formula; space group; system; functional; calculated min. direct gap [eV]; experiment
O2Si; C222_1; +1.2% [100]/[010] shear strain; hybrid DFT (HSE06); 7.520; unstrained O2Si (P42/mnm): optical gap = 8.75 eV (single crystal, 290 K, optical absorption threshold)
As3CsMg4; P4/mmm; -; hybrid DFT (HSE06); 1.959; -
chalcopyrite BeN2Si; -; -; QSGW; 5.905; -
SrZnOTe; P63mc; -; SCAN; 2.350; -